Relaxed structures from a DFT study of C on Zn's site in ZnTe (F-43m)

They can include metastable forms and reference structures, such as a clean host or a free molecule. Learned potentials proposed many of the starting structures, and made any amorphous part.

A periodic cell (CTe27Zn26, charge -1, net moment 1 μB), relaxed in r2SCAN+rVV10 with forces of up to 0.30 eV/Å left:
54
Lattice="9.1221 0 -9.1221 0 9.1221 -9.1221 9.1221 9.1221 0" pbc="T T T"
Zn 12.105 12.108 -18.147
Te 10.512 10.525 -16.858
Te 13.679 13.673 -16.725
Te 16.674 16.807 -16.739
Zn 12.099 9.236 -15.274
Zn 9.229 12.12 -15.27
Zn 9.077 6.167 -15.225
Zn 6.08 9.152 -15.159
Zn 15.196 12.192 -15.177
Zn 12.184 15.206 -15.191
Te 10.647 7.635 -13.696
Te 13.677 10.638 -13.685
Te 7.614 10.695 -13.677
Te 10.649 13.678 -13.691
Te 16.757 13.665 -13.66
Te 13.713 16.713 -13.663
Zn 12.136 6.116 -12.159
Zn 3.087 9.136 -12.164
Zn 9.126 9.16 -12.17
Zn 15.209 9.165 -12.154
Zn 12.189 12.197 -12.165
Zn 9.138 3.001 -12.103
Zn 6.112 6.073 -12.145
Te 10.649 16.796 -10.677
Te 10.661 4.551 -10.624
Te 7.615 7.619 -10.633
Te 13.677 7.613 -10.642
Te 16.791 10.515 -10.571
Te 4.568 10.684 -10.636
Te 10.647 10.668 -10.639
Te 7.614 13.746 -10.645
Te 13.723 13.669 -10.619
Zn 3.05 6.157 -9.173
Zn 6.14 3.001 -9.115
Zn 9.126 6.084 -9.117
Zn 15.2 6.117 -9.083
Zn 12.172 9.149 -9.114
Zn 6.081 9.158 -9.123
Zn 9.119 12.218 -9.13
Te 7.619 4.553 -7.586
Te 4.561 7.63 -7.597
Te 10.651 7.601 -7.595
Te 7.609 10.673 -7.6
Te 13.674 10.663 -7.581
Te 10.629 13.752 -7.624
Zn 3.023 3.115 -6.098
Zn 6.096 6.111 -6.095
Zn 9.13 9.152 -6.082
Te 4.558 4.593 -4.56
Te 7.611 7.616 -4.565
Te 10.666 10.659 -4.569
Zn 6.096 3.092 -3.025
Zn 9.182 6.131 -3.05
C 8.493 8.442 -0.618

A periodic cell (CTe27Zn26, charge -2, net moment 2 μB), relaxed in r2SCAN+rVV10 with forces of up to 0.23 eV/Å left:
54
Lattice="9.1221 0 -9.1221 0 9.1221 -9.1221 9.1221 9.1221 0" pbc="T T T"
Zn 12.132 12.174 -18.107
Te 10.497 10.588 -16.816
Te 13.683 13.704 -16.659
Te 16.761 16.759 -16.713
Zn 12.023 9.247 -15.212
Zn 15.23 12.288 -15.066
Zn 17.984 15.157 -15.096
Te 10.581 7.572 -13.702
Te 7.586 10.659 -13.709
Te 13.609 10.682 -13.674
Te 10.589 13.741 -13.677
Te 13.687 16.747 -13.686
Te 16.82 13.523 -13.442
Zn 12.059 6.026 -12.158
Zn 9.094 9.12 -12.183
Zn 12.112 12.217 -12.151
Zn 15.237 15.178 -12.237
Zn 15.127 9.227 -12.105
Te 13.598 7.547 -10.653
Te 13.599 13.785 -10.656
Te 10.574 4.414 -10.649
Te 7.574 7.599 -10.639
Te 4.619 10.739 -10.622
Te 10.59 10.66 -10.645
Te 7.547 13.713 -10.624
Te 16.544 10.46 -10.358
Te 10.241 16.622 -10.259
Zn 9.081 6.005 -9.156
Zn 15.127 12.239 -9.179
Zn 12.133 9.128 -9.135
Zn 6.083 9.172 -9.127
Zn 9.091 12.198 -9.103
Zn 3.026 6.143 -9.047
Zn 15.185 6.169 -9.024
Te 7.533 4.579 -7.576
Te 10.591 7.573 -7.644
Te 4.523 7.696 -7.571
Te 7.553 10.694 -7.571
Te 13.629 10.672 -7.62
Te 10.566 13.747 -7.579
Zn 12.142 12.24 -6.161
Zn 9.162 3.037 -6.13
Zn 12.142 6.131 -6.075
Zn 6.063 6.168 -6.069
Zn 15.207 9.117 -6.148
Zn 9.122 9.158 -6.114
Te 10.62 10.742 -4.707
Te 4.543 4.59 -4.582
Te 7.563 7.695 -4.538
Zn 3.138 0.177 -3.2
Zn 6.104 3.083 -3.069
Zn 9.049 6.125 -3.044
Zn 0.637 1.905 -2.088
C 1.674 0.214 -1.84

A periodic cell (CTe27Zn26, charge -1, net moment 1 μB), relaxed in r2SCAN+rVV10 with forces of up to 0.15 eV/Å left:
54
Lattice="9.1221 0 -9.1221 0 9.1221 -9.1221 9.1221 9.1221 0" pbc="T T T"
Zn 15.23 15.312 -18.158
Te 10.668 10.276 -17.431
Te 13.646 13.767 -16.68
Te 16.623 16.872 -16.634
Zn 15.149 12.197 -15.202
Zn 18.096 15.257 -15.242
Zn 14.994 18.099 -15.075
Te 10.636 7.622 -13.793
Te 13.577 10.586 -13.825
Te 7.593 10.588 -13.728
Te 10.667 13.687 -13.686
Te 16.628 13.726 -13.669
Te 13.416 16.853 -13.372
Zn 12.147 6.149 -12.208
Zn 9.173 9.119 -12.196
Zn 15.168 9.224 -12.183
Zn 12.163 12.095 -12.19
Zn 15.106 15.254 -12.159
Zn 18.081 12.174 -12.121
Te 10.65 4.566 -10.709
Te 7.622 7.6 -10.676
Te 13.677 7.615 -10.664
Te 13.684 13.588 -10.659
Te 16.79 10.492 -10.623
Te 10.623 10.638 -10.629
Te 4.821 10.868 -10.621
Te 7.635 13.753 -10.615
C 1.91 9.104 -10.065
Te 10.148 16.341 -10.01
Zn 9.186 6.098 -9.17
Zn 15.231 11.989 -9.224
Zn 6.125 9.138 -9.146
Zn 12.172 9.126 -9.117
Zn 9.111 12.188 -9.095
Zn 12.172 15.001 -9.065
Te 7.579 4.538 -7.728
Te 4.596 7.527 -7.702
Te 10.623 7.623 -7.585
Te 13.664 10.622 -7.562
Te 7.591 10.654 -7.57
Te 10.614 13.59 -7.458
Zn 2.969 9.114 -6.359
Zn 6.111 6.092 -6.129
Zn 3.053 2.993 -6.003
Zn 12.191 6.207 -6.008
Zn 9.128 9.161 -6.042
Zn 8.837 3.317 -5.873
Te 4.592 4.593 -4.58
Te 7.587 7.612 -4.569
Te 10.593 10.688 -4.492
Zn 6.242 3.168 -3.115
Zn 9.169 6.167 -3.059
Zn 2.863 0.442 -2.594
Zn 3.11 3.109 -0.011
